| Formula | Space group | expt. | Functional | Volume [Å3/atom] |
|---|---|---|---|---|
| MgRuGa2 | P21/c | - | PET-OMat-S (machine-learned potential) | 16.9 |
| Pt-In-Ga compound Pt5In2Ga | Pbam | - | PBEsol | 16.0 |
| Cd4ZnS4Se | R3m | - | r2SCAN+D4 | 24.6 |
| FePtCu | Imm2 | - | MACE-MPA-0 (machine-learned potential) | 13.4 |
| CdSn5Te5S | Cm | - | PBEsol | 29.6 |
| Ag2In3Sn3 | C222 | - | HSEsol | 23.4 |
| AlSCl | P3m1 | - | HSE06+D3 | 23.9 |
| CdBaPCl | R3m | - | rev-vdW-DF2 | 29.3 |
| SnTiHf2Te6S2 | P2/m | - | r2SCAN+D3(BJ) | 29.0 |
| TaTi3Mo2Pt2 | I4mm | - | r2SCAN | 15.9 |
| cobalt nickel palladium antimonide Co2NiPd11Sb2 | I4/mmm | - | r2SCAN | 15.0 |
| Li10CuAgO8 | C2/m | - | r2SCAN | 9.7 |
| zinc-blende BP | F-43m | volume 11.77 Å³/atom (diffraction) | MACE-MPA-0 (machine-learned potential) | 11.6 |
| Zn3Cd3S4Se2 | C2 | - | HSE06 | 23.7 |
| Ba2MgP2 | Cmc21 | - | r2SCAN | 30.6 |
| Cd2HgTe3 | Pmn21 | - | r2SCAN | 35.3 |
| Sc5As4Se | I4/m | - | r2SCAN | 20.5 |
| beryllium hafnium silicide BeHfSi | P6_3/mmc | - | GAM | 13.2 |
| V-Cr-Mn compound V4CrMn3 | P4/mmm | - | PBEsol | 11.5 |
| Sc-Ag-Au-Al compound Sc3AgAu2Al3 | P31c | - | PET-OMAD-S (machine-learned potential) | 18.1 |
| potassium magnesium tin telluride K2MgSnTe4 | I-42m | - | r2SCAN | 34.9 |
| Sr4Pd4Au4As4BiSb3 | I4mm | - | r2SCAN | 23.2 |
| Zr-Co-Ni-Al compound Zr3CoNi2Al3 | P-62m | - | r2SCAN | 15.8 |
| OsFeP2 | Pmc21 | - | r2SCAN | 12.4 |